Task: estimate the DFT (r2SCAN) result for KLaTi₂O₆ (P4/mmm) (-2.4% biaxial strain in the (001) plane, other dimensions held).
Answer: calculated bandgap 2.4 eV

Q: What does revPBE give for B2 RuAl (Pm-3m) (on the lattice of RuGa)?
A: The elastic tensor component C44 is 104.7 GPa, the Poisson's ratio from the Hill-averaged bulk and shear moduli is 0.261, the isotropic aggregate VP is 6.102 km s⁻¹, the transverse acoustic velocity vT in polycrystalline form is 3.469 km s⁻¹ and the ΘD (elastic) is 473.7 K.
As measured, unstrained RuAl (Pm-3m) has a Poisson's ratio of 0.28 (polycrystal, experimental column of Table 8).

Task: estimate the DFT-PBEsol result for LaSc₂S₄I (P4/mmm).
Answer: formation energy from the elements -1.8 eV atom⁻¹

Q: What does DFT-PBEsol give for CsRbLi4Cl6 (C2/m)?
A: The formation energy from the elements is -2.1 eV atom⁻¹.

Q: What does SevenNet-0 (machine-learned potential) give for GaAlP₂ (P4̄m2) (+0.8% uniaxial strain along [100])?
A: The strain energy Es is 0.350 meV atom⁻¹ and the σ_uniaxial (tensile > 0) is 0.669 GPa.

Q: What does PBE+D3 give for Ge3C (P3m1) (-2.4% uniaxial strain along [11-20])?
A: The density of electronic states g(E) within roughly 0.2 eV on either side of the Fermi level is 0.172 states/eV per atom.

Task: estimate the DFT (r2SCAN) result for Sc4InN5 (Immm) (+2.4% uniaxial strain along [001]).
Answer: d_max from N to its first coordination shell 2.360 Å and average lateral strain -0.476 %

Task: estimate the DFT (LDA) result for Pt₂CuPb (Fm3̄m) (on the lattice of Pt2CuHg).
Answer: density of electronic states g(E) within roughly 0.2 eV on either side of the Fermi level 0.485 states/eV per atom and avg. Fermi velocity vF 7.607 10⁵ m/s

Task: estimate the optB88-vdW+U result for Mn₄Se₃Te (Pmm2) (-2.4% uniaxial strain along [100]).
Answer: maximum local spin moment 4.424 μ_B

Q: What does DFT-PBE give for HfTi₂ZrSi₄ (Pmmm) (on the lattice of HfTi2VSi4)?
A: The density of electronic states g(E) within roughly 0.2 eV on either side of the Fermi level is 0.517 states/eV per atom.

Task: estimate the DFT (LDA) result for Sc₂GeSiO₇ (C2/m) (C2/m order with 100% unlike pairs) (remark: doubtful: it includes the strain energy of another functional's geometry).
Answer: relative energy vs. Cm ordering 1.266 meV atom⁻¹

Q: What does DFT-PBE give for Ga3PAs2 (Imm2) (-1.5% uniaxial strain along [001])?
A: The a-axis lattice constant is 4.024 Å, the unit-cell edge length b is 12.07 Å, the c-axis length is 5.577 Å, the mass density is 4.783 g cm⁻³, the ⟨dNN⟩ is 2.417 Å and the shortest bond length from As to its first coordination sphere is 2.468 Å.

Task: estimate the DFT-PBE result for alpha-MnTe (P63/mmc) (+1% uniaxial strain along [1-100]) (remark: doubtful).
Answer: density of electronic states g(E) within roughly 0.2 eV on either side of the Fermi level 0.166 states/eV per atom

Q: What does DFT (LDA) give for MoZr₂C₂N (P3m1)?
A: The calculated bandgap is 0.0 eV.

Task: estimate the DFT-PBE result for calcium magnesium silicide (Pnma) (+2.4% uniaxial strain along [001], other dimensions held).
Answer: lowest Γ-point phonon frequency excluding acoustic modes (imaginary reported as negative) 118.5 cm-1

Q: What does DFT-PBE give for Mg₂TiGeO₆ (R3) (+0.8% biaxial strain in the (0001) plane)?
A: The strain energy Es is 1.445 meV atom⁻¹ and the mean biaxial stress (tension positive) is 3.111 GPa.

Task: estimate the DFT-PBEsol result for Al₂PSb (R3m).
Answer: cell volume per atom 25 Å^3/atom

Task: estimate the PET-OMAD-S (machine-learned potential) result for half-Heusler YNiBi (F4̄3m) (-3% biaxial strain in the (001) plane).
Answer: lowest Γ-point phonon frequency excluding acoustic modes (imaginary reported as negative) 144.0 cm-1

Task: estimate the optB88-vdW result for SnPtS₃Se (P3m1) (-0.8% biaxial strain in the (0001) plane).
Answer: cell volume per atom 22 Å^3/atom

Q: What does MACE-MPA-0 (machine-learned potential) give for MnFe₇B₄ (Amm2) (at 2.5 GPa)?
A: The cell volume per atom is 9 Å^3/atom.

Task: estimate the DFT-PBE result for AlTi₂VO₈ (I4̄) (on the lattice of AlHf2VO8).
Answer: calculated Eg (direct) 1.341 eV

Q: What does DFT (LDA) give for GaVO₂Se₂ (P6̄m2) (on the lattice of InVO2Se2)?
A: The total magnetic moment per atom is 0.0 μB per atom.

Task: estimate the SevenNet-l3i5 (machine-learned potential) result for Mo₄Al₂CN (P3̄m1).
Answer: elastic tensor component C44 68.17 GPa, Poisson's ratio from the Hill-averaged bulk and shear moduli 0.354, isotropic aggregate VP 5.922 km s⁻¹, transverse acoustic velocity vT in polycrystalline form 2.812 km s⁻¹ and ΘD (elastic) 397.8 K

Q: What does DFT-PBEsol give for Ba2ZrTiO6 (P4/mmm) (-1% uniaxial strain along [001])?
A: The strain energy Es is 1.309 meV atom⁻¹ and the σ_uniaxial (tensile > 0) is -2.888 GPa.